DFT results

Within r²SCAN, cubic GaV4S8 is found to have a V/N of 17.6 A^3/atom. As measured, it has a volume of 17.34 Å³/atom (diffraction).

Ta3In (space group Pm-3n) was studied in optB86b-vdW, where its V/N equals 18.5 A^3/atom.

Within HSE, Cd4BeS5 (space group I-4) is found to have a V/N of 22.7 A^3/atom.

Within r²SCAN, BaRh2Zn3 (space group P6/mmm) is found to have a V/N of 18.9 A^3/atom.